Simulation summary

1. tetragonal ordered Ba<sub>0.5</sub>Sr<sub>0.5</sub>TiO<sub>3</sub> (space group P4mm), +1.6% strain applied along the [110] axis: PET-MAD-S 1.6+D3(BJ) (machine-learned potential) strain energy E<sub>s</sub> 2.705 meV/atom, axial stress under uniaxial loading (tensile positive) 4.382 GPa
2. trigonal ScAl<sub>3</sub>O<sub>6</sub> (space group P-3m1), 8 GPa: GGA-PBE effective mass of electrons 1.91 mₑ
3. orthorhombic IrOS (space group Cmmm): MACE-MPA-0 (machine-learned potential) E<sub>form</sub> -0.44 eV per atom
4. InPO4 (space group I41/amd): MACE-MPA-0+D3(BJ) (machine-learned potential) (remark: without LO-TO splitting) ω<sub>max</sub>(Γ) 1001 1/cm
5. alpha-NaFeO2-type SrHfN2 (space group R-3m): AM05 calculated electronic band gap 0.15 eV
6. tetragonal CsLaNb<sub>2</sub>O<sub>7</sub> (space group P4/mmm), -1% strain applied along the [100] axis: GGA-PBE effective mass of electrons 0.52 mₑ
7. orthorhombic Ga<sub>3</sub>PSb<sub>2</sub> (space group Imm2): PET-OMat-S (machine-learned potential) E<sub>form</sub> -0.20 eV per atom
8. rock-salt hafnium mononitride: TPSS atomic volume 11.6 A^3/atom [observed: volume 11.53 Å³/atom (diffraction)]
9. orthorhombic TaNb<sub>2</sub>Mn<sub>3</sub>B<sub>3</sub> (space group Pmma): GGA-PBE a-axis length 10.59 Å, cell length b 3.110 Å, cell parameter along the c axis 6.129 Å
10. MgZnI4 (space group P2/m): PBE+D3(BJ) atomic volume 32.4 A^3/atom
11. InB7P8 (space group Pmm2): LDA (remark: doubtful: it includes the strain energy of another functional's geometry) E<sub>form</sub> 0.34 eV per atom
12. B27 iron monoboride, ferromagnetically ordered: GGA-PBE atomic volume 8.0 A^3/atom [observed: FeB (Pnma): volume 8.23 Å³/atom (300 K, diffraction)]
13. LuYAl2O6 (space group P4/mmm), on the lattice of LaYAl2O6: GGA-PBE avg. NN distance r<sub>NN</sub> 2.035 Å, mean Lu-site bond distance (CN = 12) 2.656 Å
14. tetragonal RuFeSi<sub>4</sub> (space group P4/mmm): GGA-PBEsol density of electronic states g(E) within roughly 0.2 eV on either side of the Fermi level 0.620 states/eV per atom
15. germanium(II) sulfide (GeS), two-dimensional (2D) nanosheet, -3% in-plane biaxial strain: HSE06@PBE ionization potential 5.01 eV
16. L10 CoPd, -1% (001) biaxial strain: GGA-PBEsol magnetization M 1.10 μB/atom [observed: unstrained CoPd (phase not stated): saturation moment per atom 1.16 μB]
17. trigonal ordered Sc<sub>0.5</sub>In<sub>0.5</sub>N (space group P3m1): optB88-vdW C<sub>33</sub> 164.9 GPa, C<sub>44</sub> 45.50 GPa
18. monoclinic ordered Mg<sub>0.25</sub>Zn<sub>0.75</sub>O (space group Cm), +3.6% [010]/[100] shear strain: r²SCAN strain energy E<sub>s</sub> 2.021 meV/atom, shearing stress 1.544 GPa
19. orthorhombic Li<sub>2</sub>Bi<sub>2</sub>SO<sub>3</sub> (space group Imm2): PBE+D3(BJ) calculated minimum direct energy gap 1.840 eV
20. C14 Laves phase TaFe<sub>2</sub>: LDA magnetization M 0.00 μB/atom
21. iridium (Ir): PET-MAD-S 1.6 (machine-learned potential) atomic volume 14.3 A^3/atom [observed: volume 14.15 Å³/atom (diffraction)]
22. monoclinic Ta<sub>3</sub>VO<sub>10</sub> (space group Pm), +2.4% (001) biaxial strain: LDA (remark: doubtful) harmonic average of the effective mass of holes over crystal directions 2.963 mₑ, strain energy E<sub>s</sub> 15.78 meV/atom
23. tetragonal PbCaNb<sub>2</sub>O<sub>6</sub> (space group P4/mmm): SevenNet-l3i5 (machine-learned potential) min. optical phonon freq. at Γ (imag. as negative) -104.6 1/cm
24. cubic ZrMnCoAl (space group F-43m): GGA-PBE E<sub>form</sub> -0.31 eV per atom